DFT results

TiBe4N4 in P63mc, #186
functional: GGA-PBE
volume: 7.8 Å³ per atom

AgTcO4 in I-42m
functional: r²SCAN
volume: 15.1 Å³ per atom
expt.: AgTcO4 (I41/a): volume 13.84 Å³/atom (100 K, diffraction)